DFT results

## K3P in P63/mmc, (0001) surface, 5.1 Å film
PBE results
mean NN distance: 3.417 Å
distance between the top and bottom atomic planes of the slab: 3.533 Å
shortest interatomic distance: 3.300 Å

## ordered Ge0.5Sn0.5O2 in No. 5
PBE results
cell volume per atom: 20.8 Å^3/atom

## GaAl3B2N6 in No. 8, neutral Al(i), 36-atom cell, from the pure elements
PBE results
E_form: 2.08 eV

## Sn5Si in P-3m1, neutral Cu interstitial, 36-atom cell
PBEsol results
remark: doubtful
net μ_spin per cell: 0.231 μ_B
largest atomic spin magnetic moment: 0.016 μ_B

## TaNb4N5 in P-6m2, neutral N vacancy (site 2 of 3), 40-atom cell
PBEsol results
near-Fermi-level density of states (DOS, window half-width ≈ 0.4 eV): 0.244 states/eV per atom

## ordered Mg0.5Zn0.5Se in No. 160
PET-OMAD-S+D3(BJ) (machine-learned potential) results
cell volume per atom: 23.4 Å^3/atom

## Ga4AlP5 in I-4, (100) surface, 4.4 Å film
PBE+D3 results
WF: 4.18 eV

## YSc4Ga2N7 in No. 8
PBEsol results
cell volume per atom: 11.4 Å^3/atom

## ordered Zr0.5Ti0.5O2 in No. 31, (100) face, 5.8 Å film
HSE06 results
calculated minimum direct band gap: 5.738 eV
lab value: bulk Zr0.5Ti0.5O2 (alloy, Pbcn): band gap 3.65 eV (diffuse reflectance at room temperature)

## Mg2CdZn3O6 in No. 157
PBEsol results
bulk modulus: 128 GPa

## WTiSe4 in No. 187, neutral V(Se) (next to 3 W), 24-atom cell
PBEsol results
near-Fermi-level density of states (DOS, window half-width ≈ 0.4 eV): 0.412 states/eV per atom

## PtTe in No. 166, freestanding sheet, 1 layer
r2SCAN results
near-Fermi-level density of states (DOS, window half-width ≈ 0.2 eV): 0.549 states/eV per atom

## rutile NiF2, (001) face, 6.1 Å film
WC results
remark: doubtful
surface energy: 1.05 J m⁻²

## Li2VO3 in Cc, (010) surface, 8.5 Å film
PBE results
EA: 4.53 eV

## ordered Hf0.5Zr0.5O2 in No. 4, (100) face, 10.1 Å film
r2SCAN results
EA: 3.53 eV

## GeBi2Te4 in R3m, Si substituting for Bi (site 2 of 2), 1 in 8
rev-vdW-DF2 results
unit cell dimension a: 4.297 Å
unit cell dimension c: 41.71 Å
⟨dNN⟩ (dopant site, 6-fold coordination): 2.992 Å
volume change per atom: -2.403 %

## anti-CdCl2-type Cs2O in R-3m, (11-20) surface, 6.2 Å film
PBEsol results
EA: 1.55 eV
lab value: Cs2O (R-3m): electron affinity 0.6 eV (n-type)

## 2H-MoTe2 in P63/mmc, As substituting for Te, 1 in 16
optB88-vdW results
calculated max. energy gap near EF: 0.280 eV
calculated E_LUMO − E_HOMO: 0.000 eV
lab value: undoped MoTe2 (2H, P63/mmc): band gap 0.86 eV (300 K, near-infrared transmission in diamond anvil cell)

## Pt4Se3S3Te2, freestanding sheet
HSEsol results
remark: doubtful
ionization potential (IP): 5.13 eV

## ordered W0.25Mo0.75C in No. 44, (100) face, 7.2 Å film
rev-vdW-DF2 results
remark: doubtful: it includes the strain energy of another functional's geometry
surface energy: 3.95 J m⁻²

## K2PdCl6 in No. 225, Se(Cl), 1 in 24
r2SCAN results
remark: doubtful
net μ_spin per cell: 1 μ_B
largest atomic spin magnetic moment: 0.701 μ_B

## RuNbO4 in Cmmm
PBEsol results
cell volume per atom: 11.0 Å^3/atom

## InGaO3 in No. 148
PBEsol results
cell volume per atom: 11.1 Å^3/atom
lab value: InGaO3 (P63/mmc): volume 11.42 Å³/atom (diffraction)

## InGaAsSb in R3m, Sn substituting for In, 1 in 7
optB88-vdW results
remark: doubtful: it includes the strain energy of another functional's geometry
energy of substitution: 0.28 eV

## Ag in No. 166
PBE results
near-Fermi-level density of states (DOS, window half-width ≈ 0.2 eV): 0.274 states/eV per atom
average band velocity magnitude at EF: 12.99 10⁵ m/s

## In8Te2Se5S in No. 6, freestanding sheet, 2 layers
PBEsol+D3(BJ) results
remark: doubtful
EA: 4.54 eV

## CaMg3 in No. 225
PBE results
near-Fermi-level density of states (DOS, window half-width ≈ 0.4 eV): 0.469 states/eV per atom

## CuInW2O8 in C2/c
PBEsol results
unit cell dimension a: 9.533 Å
b-axis lattice constant: 11.62 Å
unit cell dimension c: 4.969 Å
calculated density: 8.137 g/cm3
mean NN distance: 1.897 Å
conventional unit cell angle β: 91.60 °
lab value: a = 9.658, b = 11.65, c = 4.986 Å (X-ray diffraction, on the paper's own axes)

## NbWS4, freestanding sheet
GFN1-xTB (tight binding) results
near-Fermi-level density of states (DOS, window half-width ≈ 0.4 eV): 0.572 states/eV per atom

## Y3C2I in No. 164, neutral V(I), 24-atom cell
r2SCAN results
mean outward displacement of first-shell atoms from the defect site: -0.005 Å
largest displacement magnitude among host-lattice atoms: 0.016 Å

## Co2NiSi6 in No. 71, (110) face, 12.2 Å film
LDA results
near-Fermi-level density of states (DOS, window half-width ≈ 0.2 eV): 0.307 states/eV per atom

## CaV2O6 in C2/m, (110) surface, 6.9 Å film
r2SCAN results
calculated band gap Eg: 3.12 eV